Simulation summary

crystal & symmetry & system & expt. & theory & result \\
\hline
TaMoS$_{3}$Te & P3m1 & - & - & PBE+D3(BJ) & lattice constant a 3.225 Å; lattice constant c 12.70 Å; density 7.269 g/cm³; mean distance to the nearest neighbour 2.499 Å \\
TaNbVN$_{3}$ & P3m1 & - & - & DFT-PBE & lattice constant a 2.901 Å; lattice constant c 8.431 Å; density 9.914 g/cm³; mean distance to the nearest neighbour 2.170 Å \\
GdCuInO4 & I4mm & at 4 GPa & - & DFT-PBEsol & lattice constant a 3.807 Å; lattice constant c 11.33 Å; density 8.082 g/cm³; mean distance to the nearest neighbour 2.070 Å; shortest distance from O to its first shell of neighbours 1.904 Å; longest distance from O to its first shell of neighbours 2.258 Å \\
AlBN$_{2}$ & P$\bar{6}$m2 & - & - & rev-vdW-DF2 & lattice constant a 2.883 Å; lattice constant c 6.264 Å; density 2.423 g/cm³; mean distance to the nearest neighbour 1.665 Å \\
PtNiGeSi & Pm & (001) in-plane biaxial strain of +2.4% & - & DFT-PBE & lattice constant a 5.608 Å; lattice constant b 3.640 Å; lattice constant c 5.842 Å; density 9.873 g/cm³; mean distance to the nearest neighbour 2.392 Å; shortest distance from Pt to its first shell of neighbours 2.449 Å \\
RuNiGe$_{2}$ & Pmc2$_{1}$ & (001) in-plane biaxial strain of +2.4% & - & DFT-r2SCAN & lattice constant a 3.237 Å; lattice constant b 6.342 Å; lattice constant c 5.623 Å; density 8.777 g/cm³; mean distance to the nearest neighbour 2.403 Å; shortest distance from Ni to its first shell of neighbours 2.381 Å \\
Zn$_{2}$SeTe & Pm & Pm ordering, 56% unlike pairs & - & DFT-PBEsol & lattice constant a 7.147 Å; lattice constant b 4.141 Å; lattice constant c 10.11 Å; density 5.619 g/cm³; mean distance to the nearest neighbour 2.486 Å; β of the conventional cell 90.22 ° \\
Sb$_{6}$STe$_{8}$ & - & 2D sheet & - & DFT-PBEsol & lattice constant a 4.191 Å; lattice constant b 21.83 Å; mean distance to the nearest neighbour 2.972 Å; height between the outermost atoms 7.294 Å; shortest distance from Sb to its first shell of neighbours 2.920 Å; longest distance from Sb to its first shell of neighbours 3.119 Å \\
Sn$_{2}$Si$_{3}$Ge$_{5}$ & R3m & - & - & DFT-PBE & lattice constant a 4.129 Å; lattice constant c 50.78 Å; density 4.551 g/cm³; mean distance to the nearest neighbour 2.485 Å \\
trirutile magnesium ditantalate & - & -1.6% [001] uniaxial strain & unstrained MgTa2O6 (P42/mnm): a = 4.714, c = 9.204 Å (300 K, powder X-ray diffraction) & DFT-PBEsol & lattice constant a 4.751 Å; lattice constant c 9.034 Å; density 7.855 g/cm³; mean distance to the nearest neighbour 1.984 Å; shortest distance from Mg to its first shell of neighbours 2.080 Å; longest distance from Mg to its first shell of neighbours 2.084 Å \\
InGa2AlO6 & R3 & -4.5% biaxial strain in the (0001) plane & - & DFT-PBEsol & lattice constant a 4.850 Å; lattice constant c 14.14 Å; density 6.524 g/cm³; mean distance to the nearest neighbour 1.894 Å; shortest distance from O to its first shell of neighbours 1.867 Å; longest distance from O to its first shell of neighbours 2.230 Å \\
VN & P63/mmc & +0.5% biaxial strain in the (0001) plane & unstrained VN (Fm-3m): density 6.1 g/cm³ (given as specific gravity) & DFT-PBEsol & lattice constant a 2.757 Å; lattice constant c 5.092 Å; density 6.436 g/cm³; mean distance to the nearest neighbour 2.038 Å; shortest distance from V to its first shell of neighbours 2.038 Å; longest distance from V to its first shell of neighbours 2.038 Å \\